Calculated properties

NiHfGe (space group F-43m, #216); DFT-PBEsol; volume 16.1 Å³/atom
NiCoFeTi (space group Pmm2, #25); MACE-MPA-0 (machine-learned potential); volume 12.3 Å³/atom
Co2OS (space group R-3m), no spin; DFT-PBEsol; volume 9.9 Å³/atom
MoW (space group Cmmm, #65), +2% (010) biaxial strain; DFT-r2SCAN; volume 16.2 Å³/atom
V3B4 (space group Immm); MACE-MPA-0 (machine-learned potential); volume 8.6 Å³/atom [experiment: volume = 8.52 Å³/atom (diffraction)]
PbSi5Ge4C2 (space group Cm, #8), +1.5% (001) biaxial strain; PET-OMat-S (machine-learned potential); volume 19.5 Å³/atom
Al2YScO6 (space group R32, #155), under 6 GPa; PET-MAD-S 1.6 (machine-learned potential); volume 9.5 Å³/atom
Cd2Ca2O3S (space group P4/mmm, #123); DFT-PBEsol; volume 15.5 Å³/atom
BiTiScLaO6 (space group Pm, #6), under 6 GPa; RPBE; volume 14.2 Å³/atom
LaSb5O12 (space group R-3m, #166), -2.4% (0001) biaxial strain; CHGNet 0.3.0+D3(BJ) (machine-learned potential); volume 13.6 Å³/atom [experiment: unstrained LaSb5O12 (R-3m): volume = 13.96 Å³/atom (293 K, diffraction)]
ZnCdMg2O4 (space group Pm, #6), -0.8% (001) biaxial strain; DFT-PBEsol; volume 12.8 Å³/atom
IrAl2 (space group P4/mmm, #123); DFT-PBE; volume 17.3 Å³/atom